DFT results

AlGa5P2As4 (No. 146) (at 4 GPa) was studied in GGA-PBE, where its electron band mass equals 0.11 m0. Within GGA-PBE, a sheet of NbWZrS6 is found to have an E_form of -1.03 eV atom⁻¹. AgIn (P-6m2) (+4.5% biaxial strain in the (0001) plane, other dimensions held) was studied in GGA-PBE (remark: without LO-TO splitting), where its maximum zone-center phonon frequency (no LO-TO splitting) equals 118 cm-1. Within SevenNet-0 (machine-learned potential), GeCO4 (No. 5) is found to have an atomic volume of 11.9 Å3/atom. Within GGA-PBE, TiSnBa2O6 (No. 123) is found to have an electron band mass of 0.29 m0. Measurements on SnO (P4/nmm) at ambient pressure find a smallest direct gap of 2.27 eV. Within HSE06@PBE, tin monoxide (No. 36) (at 4 GPa) is found to have a calculated direct gap Eg,dir of 2.031 eV. AlIn2YO6 (No. 146) (under uniaxial strain of +0.8% in the [0001] direction) was studied in AM05, where its electron band mass equals 0.31 m0. Al3In2BN6 (No. 156) was studied in r²SCAN, where its mh* (harmonic average over directions) equals 0.671 m0. RuRhAl2 (Fm-3m) (on the lattice of RuCoAl2) was studied in GGA-PBE (remark: without LO-TO splitting), where its maximum zone-center phonon frequency (no LO-TO splitting) equals 369 cm-1. Within rev-vdW-DF2, GeGa2S4 (No. 166) is found to have a mass density of 4.206 g/cm³, an average nearest-neighbor distance ⟨dNN⟩ of 2.479 Å, a unit-cell edge length a of 3.620 Å, a lattice constant c of 35.51 Å and a S-site bond distance averaged over the first neighbor shell of 2.564 Å. Within DFT-LDA, B2 CdSc (No. 221) is found to have a calculated band gap Eg of 0.00 eV. HfSSe (No. 11) (under uniaxial strain of +1.6% in the [001] direction) was studied in PBE+D3(BJ), where its energy relative to the unstrained structure equals 2.130 meV per atom and its uniaxial stress (+ tensile, − compressive) equals 1.911 GPa. Within PET-OMAD-S (machine-learned potential), a 2D sheet of CuCa2O2Br2 (strained +0.8% along both in-plane axes) is found to have a lowest optical phonon frequency at Γ (imaginary shown as negative) of 54.17 cm-1. Within PET-OMAD-S (machine-learned potential), BaSrTi2O6 (P4/mmm) (-1.2% uniaxial strain along [100]) is found to have an atomic volume of 12.1 Å3/atom. rhombohedral germanium telluride was studied in WC, where its second-order elastic constant C33 equals 72.42 GPa and its second-order elastic constant C44 equals 50.53 GPa. Within PBE+D3(BJ), copper gallium oxide (No. 99) is found to have a second-order elastic constant C44 of -8.53 GPa. Within rigid-ion Morse (force field), ordered Sn0.5Ge0.5O2 (No. 14) ((001) plane strained biaxially by +1.6%) (remark: without LO-TO splitting) is found to have a maximum zone-center phonon frequency (no LO-TO splitting) of 842 cm-1. MoSi4C5 (No. 156) was studied in PET-OMAD-S (machine-learned potential), where its E_form equals -0.04 eV atom⁻¹. ordered WNbSe3.5Te0.5 (No. 6) ((001) plane strained biaxially by +3%) was studied in GGA-PBE, where its density of electronic states g(E) within roughly 0.4 eV on either side of the Fermi level equals 0.453 states/eV per atom. In the lab, unstrained InS (orthorhombic, Pnnm) shows a smallest direct gap of 2.58 eV (single crystal, 10 K, optical absorption). Within HSE06@PBE, orthorhombic indium monosulfide (No. 58) (+4.5% [100]/[001] shear strain) is found to have a calculated direct gap Eg,dir of 2.269 eV. α-V2O5 (Pmmn) (+1% biaxial strain in the (100) plane, other dimensions held) was studied in GGA-PBEsol, where its mh* (harmonic average over directions) equals 3.124 m0, its energy relative to the unstrained structure equals 0.954 meV per atom and its mean in-plane normal stress in the tension-positive convention equals 1.417 GPa. CuInO2 (P63/mmc) (on the lattice of CuGaO2) was studied in GGA-PBEsol, where its lowest optical phonon frequency at Γ (imaginary shown as negative) equals -44.40 cm-1, its mean high-frequency relative permittivity equals 5.778 and its directionally averaged long-wavelength refractive index equals 2.404. Within SevenNet-l3i5+D3(BJ) (machine-learned potential), ordered SnBr0.5I1.5 (No. 156) (remark: without LO-TO splitting) is found to have a maximum zone-center phonon frequency (no LO-TO splitting) of 145 cm-1. Within GGA-PBEsol, Cr4BiLiO8 (No. 119) (under uniaxial strain of +1.2% in the [100] direction) is found to have an electron band mass of 0.82 m0. Within AM05, RuLaCa2O6 (No. 148) (remark: doubtful: the gap is so narrow that the bands may be inverted) is found to have a mh* (harmonic average over directions) of 2.582 m0. HfSiC2 (No. 186) ((0001) plane strained biaxially by -1.5%) was studied in PET-OMAD-S (machine-learned potential), where its atomic volume equals 12.8 Å3/atom. strontium gallium tantalate (No. 87) was studied in DFT-LDA, where its calculated direct gap Eg,dir equals 4.048 eV. TlGaF4 (I-4m2) was studied in GGA-PBEsol, where its atomic volume equals 17.3 Å3/atom. In experiments on unstrained AuAgTe4 (P2/c), the highest zone-centre phonon is 158 cm⁻¹ (300 K, polarized Raman). AuAgTe4 (P2/c) (+0.75% uniaxial strain along [010]) was studied in r²SCAN (remark: without LO-TO splitting), where its maximum zone-center phonon frequency (no LO-TO splitting) equals 170 cm-1. SnFe3Si (No. 160) was studied in PET-OMat-S (machine-learned potential), where its lowest optical phonon frequency at Γ (imaginary shown as negative) equals 89.30 cm-1. Within GGA-PBEsol, Mg6LuSc (P-6m2) (+1.8% shear strain between [11-20] and [0001]) is found to have an average nearest-neighbor distance ⟨dNN⟩ of 3.124 Å, a min. Mg–1NN distance of 3.118 Å and a largest Mg–ligand distance in the first coordination shell of 3.260 Å. Within BLYP, Pt5CoFe4 (No. 123) is found to have a total magnetic moment per atom of 1.49 μ_B/atom.